molybdenum(VI) oxide (MoO<sub>3</sub>) [Pm-3m, cubic]
functional: HSE06
computed minimum direct band gap: 1.94 eV
computed band gap with SOC: 0.77 eV
experiment: MoO3 (Pnma): optical gap = 3.05 eV (approximate); MoO3 (orthorhombic alpha-MoO3, Pnma): smallest direct gap = 3.2 eV (nanostructure, diffuse reflectance spectroscopy)

Ni(IO3)2·4H2O [P21/c]
functional: r²SCAN+rVV10
3d orbital population per Ni atom (occupied states): 8.2
DOS-weighted average of E − E<sub>VBM</sub> over occupied Ni 3d states: -1.15 eV
1s orbital population per H atom (occupied states): 0.4
DOS-weighted average of E − E<sub>VBM</sub> over occupied H 1s states: -7.85 eV
5p orbital population per I atom (occupied states): 2.2
DOS-weighted average of E − E<sub>VBM</sub> over occupied I 5p states: -5.85 eV

Zr2Ni2Cu [P4/mbm]
functional: r2SCAN
bare plasma frequency ω<sub>pl</sub>: 4.11 eV
r.m.s. Fermi speed: 3.89 ×10⁵ m/s
ρλ: 12.0 ×10⁻¹⁶ Ω m²
lowest plasma frequency ω<sub>p</sub>: 3.75 eV
maximum plasma frequency: 4.75 eV
best-axis ρλ: 9.64 ×10⁻¹⁶ Ω m²

HfAg<sub>2</sub>S<sub>3</sub> [C2/m, monoclinic]
functional: r2SCAN
4d orbital population per Ag atom (occupied states): 9.9
DOS-weighted average of E − E<sub>VBM</sub> over occupied Ag 4d states: -3.20 eV
5d orbital population per Hf atom (occupied states): 2.5
3p orbital population per S atom (occupied states): 4.8
DOS-weighted average of E − E<sub>VBM</sub> over occupied S 3p states: -3.25 eV

Ba<sub>3</sub>NiC<sub>3</sub>N<sub>3</sub> [P6<sub>3</sub>/m, hexagonal]
functional: r2SCAN
elastic modulus c<sub>11</sub>: 92.3 GPa
elastic modulus c<sub>12</sub>: 46.3 GPa
elastic modulus c<sub>13</sub>: 17.8 GPa
elastic modulus c<sub>33</sub>: 106 GPa
elastic modulus c<sub>44</sub>: 12.8 GPa

Cs₃F₆KRb₂ [C2/m, no. 12]
functional: r2SCAN
E<sub>hull</sub>: 13 meV/atom
cohesive energy (E<sub>coh</sub>): 3.67 eV/atom
density: 4.16 g/cm^3

AcZrRuO6 [P312]
functional: r²SCAN shifted to the HSE06 gap
static refractive index n(0): 2.18
electronic contribution to the dielectric constant: 4.73
refractive index at a wavelength of 589 nm: 2.28
birefringence in the long-wavelength limit: 0.070
double refraction for 589 nm light: 0.069
Abbe number: 12

(NH4)2NaFeF6 [Fm-3m]
functional: r²SCAN+U
Bader volume averaged over Na sites: 8.3 Å3
Bader volume averaged over Fe sites: 7.0 Å3
Bader volume averaged over N sites: 14.7 Å3
Bader volume averaged over H sites: 2.3 Å3
Bader volume averaged over F sites: 15.3 Å3

NbTi<sub>4</sub>Hf [P2<sub>1</sub>/m, monoclinic]
functional: r2SCAN
density of states at the Fermi level: 1.23 per eV per atom

CrYF<sub>6</sub> [Fm-3m, cubic]
functional: r²SCAN+U
compression modulus: 96 GPa

Ti<sub>2</sub>Y<sub>2</sub>LiO<sub>5</sub>S<sub>2</sub> [Immm, orthorhombic]
functional: r2SCAN
transport spin polarization P<sub>t</sub>: 61 %

SnGe<sub>2</sub>Te<sub>2</sub>Se [Cmc2<sub>1</sub>, orthorhombic]
functional: r²SCAN+rVV10
pressure coefficient of the band gap dE_g/dP: -212 meV/GPa
computed slope of E<sub>g</sub> versus the natural logarithm of volume: 3.13 eV
computed V(∂E<sub>g</sub>^dir/∂V): 2.43 eV
modulus of hydrostatic compression: 14.7 GPa

C<sub>15</sub>H<sub>14</sub>BrMnN<sub>2</sub>O<sub>3</sub>S [P-1, triclinic]
functional: r²SCAN+rVV10
net spin moment: 0.0 μ_B/atom

Ag<sub>3</sub>SrAs<sub>2</sub> [C2/m, monoclinic]
functional: r2SCAN
nearest-neighbour As–As distance: 2.54 Å
minimum silver–arsenic bond distance d<sub>min</sub>: 2.64 Å
minimum strontium–arsenic bond distance d<sub>min</sub>: 3.21 Å

RhBeRbSe<sub>3</sub> [Cmcm, orthorhombic]
functional: r2SCAN
energy spacing of the two uppermost valence bands: 0.00 eV

C<sub>14</sub>H<sub>11</sub>N<sub>2</sub>NdO<sub>11</sub> [P-1, triclinic]
functional: HSE06
remark: 4f levels left out
computed VBM–CBM gap: 3.8 eV